Simulation summary

Crystal & Space group & System & Method & Remark & Result & observed \\
\hline
PbCdSTe & P3m1 & - & DFT (PBEsol) & doubtful & relative permittivity εr (electronic contribution, averaged over directions) 8.916; directionally averaged long-wavelength refractive index 2.986 & - \\
Zn3PbSe2STe & Cm, no. 8 & - & DFT (PBEsol) & - & compression modulus 46 GPa & - \\
WCrB2 & Amm2 & - & OFR2 & - & atomic volume 9.3 Å3/atom & - \\
HgLiRbTe & F-43m, no. 216 & - & DFT (PBEsol) & - & static dielectric constant 42.7 & - \\
Ni2CaSi & R-3m, no. 166 & - & r2SCAN meta-GGA & - & ab-plane electron-phonon resistivity at 300 K 6.954 micro-ohm cm; c-axis ρe-ph at 300 K 66.49 micro-ohm cm; electron-phonon mass enhancement parameter λ 0.328; electronic mean free path ℓ at 300 K 10.42 nm & - \\
Li2RbH3 & Immm, no. 71 & - & r2SCAN meta-GGA & - & hole effective mass mh* harmonically averaged over directions 0.515 m₀ & - \\
GaAu3 & Pm-3m, no. 221 & - & DFT (PBEsol) & - & calculated E_gap 0.00 eV & - \\
PtReHfSe6 & P3m1, no. 156 & - & DFT (PBEsol) & - & net spin moment 0.10 μ_B/atom & - \\
Ni5Ge & C2/m & - & MACE-MPA-0 (machine-learned potential) & - & E_f -0.16 eV per atom & - \\
CuZrHf4 & P4/mmm, no. 123 & - & rev-vdW-DF2 & - & N(E) within ~0.2 eV of EF 1.066 states/eV per atom & - \\
Mg3HgO4 & P-43m & - & vdW-DF3-opt1 & - & c44 52.19 GPa; Poisson's ratio (Hill) 0.366; longitudinal sound speed in the polycrystalline material 5.434 km s⁻¹; polycrystalline shear wave velocity 2.500 km s⁻¹; Debye temperature from elastic wave velocities 355.2 K & - \\
dicobalt nitride & Pnnm, no. 58 & [010], [100] shear strain component = +3.6% & DFT (PBEsol) & - & lowest zone-centre optic mode frequency (negative when imaginary) 110.5 cm-1 & - \\
Ag3YP & P4mm, no. 99 & - & PET-OMat-S (machine-learned potential) & - & c44 29.51 GPa; Poisson's ratio (Hill) 0.290; longitudinal sound speed in the polycrystalline material 4.126 km s⁻¹; polycrystalline shear wave velocity 2.243 km s⁻¹; Debye temperature from elastic wave velocities 273.6 K & - \\
NdHI2 & P63/mmc & on the lattice of LaHI2 & SCAN+rVV10 & - & largest single-site spin moment (m_max) 2.715 μ_B & - \\
Zn3HgCdSe5 & R3m, no. 160 & - & HSE06 hybrid DFT & - & calculated direct band gap 1.190 eV & - \\
VZrHfN2 & R3m, no. 160 & - & MS0 & - & E_f -1.30 eV per atom & - \\
Ga4InMgSe8 & F-43m, no. 216 & - & MACE-MPA-0 (machine-learned potential) & - & lowest zone-centre optic mode frequency (negative when imaginary) 27.14 cm-1 & - \\
calcium pyroniobate & Cmc21, no. 36 & - & r2SCAN meta-GGA & without LO-TO splitting & highest-frequency Γ mode without LO–TO splitting 887 cm-1 & - \\
high-temperature hexagonal barium aluminate & - & uniaxially strained by -1.5% along [1-100] & DFT (PBEsol) & - & lowest zone-centre optic mode frequency (negative when imaginary) 42.61 cm-1 & - \\
Al5PAs4 & I-4 & - & rev-vdW-DF2 & doubtful & effective mass of electrons 0.32 m₀ & - \\
CdSn3SSe3 & R3m, no. 160 & - & r2SCAN meta-GGA & - & atomic volume 25.9 Å3/atom & - \\
LuInGa2N4 & P3m1 & - & DFT-LDA & - & hole effective mass mh* harmonically averaged over directions 0.708 m₀ & - \\
Ti3CN2 & Cm & - & PBEsol+DMFT & - & max. long-lived d moment (PM state) 0.181 μ_B; maximum equal-time d-shell moment 1.481 μ_B; ratio of the quasiparticle effective mass to the band mass 1.216 & - \\
MgGeO3 & C2/m & on the lattice of MgSiO3 & DFT (PBEsol) & - & calculated direct band gap 3.212 eV & unstrained MgGeO3 (Pbca): optical gap 5.68 eV (polycrystal, 295 K, diffuse reflectance) \\